Simulation summary

| Formula | Symmetry | Case | Theory | Remark | Result | measured |
|---|---|---|---|---|---|---|
| tetragonal Ba$_{4}$Zn$_{6}$TlCdSn$_{8}$ | I$\bar{4}$2m | - | PET-OMat-S (machine-learned potential) | - | bulk modulus 40 GPa | - |
| Ni2Pd4Cu3Sn3 | P3m1 | - | PET-OMat-S (machine-learned potential) | - | elastic constant C11 196.6 GPa; elastic constant C12 124.3 GPa; elastic constant C13 95.17 GPa; elastic constant C33 220.3 GPa; elastic constant C44 10.50 GPa | - |
| cubic Zr$_{3}$Pd | Pm$\bar{3}$n | - | r²SCAN | - | bulk modulus 119 GPa | - |
| trigonal NbPt$_{3}$S$_{8}$ | P$\bar{3}$m1 | (0001)-plane biaxial strain: +3.6%, cell clamped out of plane | GFN1-xTB (tight binding) | doubtful: it relaxed to a cell whose proportions differ from the given one's by over 8% | density of states within about 0.4 eV of the Fermi level 0.613 states/eV per atom; energy relative to the unstrained cell 20.46 meV/atom; mean in-plane stress, positive in tension 4.961 GPa | - |
| Nb | Im-3m | +0.8% biaxial strain in the (110) plane | MACE-MPA-0 (machine-learned potential) | - | volume 18.3 Å³/atom | unstrained Nb (Im-3m): volume 17.98 Å³/atom (diffraction) |
| orthorhombic Sr$_{4}$In$_{3}$Al | Pmm2 | applied [100]–[001] shear of +2.4% | BEEF-vdW | - | density of states within about 0.2 eV of the Fermi level 0.574 states/eV per atom; energy relative to the unstrained cell 0.606 meV/atom; shear stress 0.222 GPa | - |
| orthorhombic C$_{10}$H$_{6}$As$_{4}$O$_{4}$ | Fmmm | ε$_{biax}$ = -1.2% in the (001) plane | r2SCAN+D3(BJ) | - | density of states within about 0.4 eV of the Fermi level 0.056 states/eV per atom | - |
| cubic Sr$_{6}$TaS$_{8}$ | Fm$\bar{3}$m | - | GGA-PBEsol | - | volume 26.9 Å³/atom | - |
| tetragonal Hf$_{4}$VC$_{2}$N$_{3}$ | I4mm | - | SevenNet-l3i5 (machine-learned potential) | - | formation energy -1.31 eV/atom | - |
| trigonal Ga$_{3}$Se$_{2}$S | P3m1 | - | r2SCAN+D3(BJ) | - | volume 23.4 Å³/atom | - |
| Hf6NiGa2 | P-62m | -0.5% uniaxial strain along [0001] | r²SCAN | - | volume 19.0 Å³/atom | - |
| monoclinic AuTlI$_{4}$ | C2/m | under 2 GPa pressure | WC | - | calculated smallest direct gap 0.276 eV | - |